Calculated properties

[r2SCAN] Pd₄GeSb (Pnma): formation energy = -0.47 eV/atom
[r2SCAN] Zn₂Mo₃O₈ (P6₃mc), neutral molybdenum-site vacancy (V(Mo)): change of the net moment by a vacancy = 0.00 μB
[r2SCAN] Fe₈Co(001) surface (I4/mmm): surface energy = 2.52 J/m2
[BEEF-vdW, on RPBE's structures] Y₂Ge(101̄0) surface (P6̄2m): adsorption energy of O by BEEF-vdW = -3.71 eV
[a search for hops corrected in HSE06 (with a learned potential, which alone relaxed some or all structures)] BaTb2NiO5 (Immm) (remark: here with no correction for the supercell's size): migration barrier for interstitial Cu along the easiest path, by HSE06 = 1.372 eV
[r2SCAN+rVV10] SrNi₂Ge (P6₃/mmc): bulk modulus = 83 GPa
[HSE06] BeSnAsP (Cc): calculated least direct gap = 1.53 eV, calculated band gap with spin-orbit coupling = 1.32 eV
[r2SCAN] Au2Ga2Sn (P63/mmc): density = 10.62 g/cm³, energy above competing phases = -10 meV/atom, cohesive energy = 3.35 eV/atom, states at Fermi level = 0.31 per eV per atom
[r2SCAN+rVV10] ScPtSn (P6̄2c): magnetic moment = 0.00 μB/atom
[r2SCAN] Hf₅Ge₃(101̄0) surface (P6₃/mcm): work function = 4.39 eV
[r2SCAN] ZnMnGe₂O₆(0001) surface (R3): surface energy = 0.69 J/m2
[r2SCAN] Mg₂ZnAs₂ (P3m1): volume = 20.0 Å³/atom
[r2SCAN] LiSc₃₆In₁₈N₁₈ (P6̄m2), NSP calculation: density = 5.26 g/cm³, cohesive energy = 5.08 eV/atom, states at Fermi level = 0.537 per eV per atom
[r2SCAN, without spin-orbit coupling, over all directions] InGaAl2O6 (C2/c): electron effective mass = 0.36 m_e
[HSE06] Bi₃SbTe₆ (R3m): calculated least direct gap = 0.78 eV, calculated band gap with spin-orbit coupling = 0.06 eV
[r2SCAN] Zr3NbO (Pm-3m): shear modulus = 65 GPa, Young's modulus = 170 GPa
[r2SCAN] Sr8CdMn3Ge8O4S24 (I-4): bulk modulus = 46 GPa
[HSE06] Tl₂Cu₂GeSe₄ (Ibam): calculated least direct gap = 1.15 eV, calculated band gap with spin-orbit coupling = 0.45 eV
[r2SCAN] TaVW (I4mm): density = 14.67 g/cm³, energy above competing phases = 108 meV/atom, cohesive energy = 6.91 eV/atom, states at Fermi level = 1.02 per eV per atom
[r2SCAN+rVV10] HgSn₂As₂(101̄1) surface (R3̄m) (remark: perhaps lowered by a distortion): surface energy = 0.50 J/m2
[r2SCAN] rock salt zirconium monosulfide, NSP calculation: volume = 17.8 Å³/atom [experiment: ZrS (P4/nmm): volume 19.88 Å³/atom (diffraction)]
[PBEsol] Co₂Ni₁₃ (P1̄): shear modulus = 115 GPa, Young's modulus = 297 GPa
[HSE06] PbMgCdO₄ (Imma): calculated least direct gap = 2.07 eV
[r2SCAN] CaY₂BeO₅ (Pna2₁): shear modulus = 88 GPa, Young's modulus = 223 GPa
[HSE06] Sr₂La₂O₅ (Cmce), neutral oxygen-site vacancy (V(O)): change of the net moment by a vacancy = 0.00 μB
[r2SCAN] Lu₅Si₃N(0001) surface (P6₃/mcm): surface energy = 1.49 J/m2
[r2SCAN+rVV10] Pb3Bi2Te6 (R-3m), (0001) surface: ionization potential = 5.37 eV
[HSE06 with spin-orbit coupling where it matters, averaged at 300 K, over all directions] CdAlAsSe (R3m): mean hole mass in HSE06 = 0.47 mₑ
[r2SCAN, against HSE06's band edges] BaGa(BO3)F2 (P63/m), Ni on B's site: defect's donor level, below the conduction-band bottom = 5.32 eV, defect's acceptor level, above the valence-band top = 3.39 eV, defect's deepest level, from the nearer band edge = 3.39 eV, peak of the defect's emission = 2.49 eV, defect's classical barrier to capture = 1.17 eV
[r2SCAN] NaCaTa₂O₆(010) surface (Cmmm): surface energy = 1.23 J/m2
[r2SCAN] cubic nickelous oxide: shear modulus = 101 GPa, Young's modulus = 262 GPa [experiment: shear modulus 90.77 GPa (single crystal, 298 K), Young's modulus 220 GPa (298 K, fully dense)]
[r2SCAN] Y₂AsS(101̄7) surface (R3̄m): surface energy = 0.98 J/m2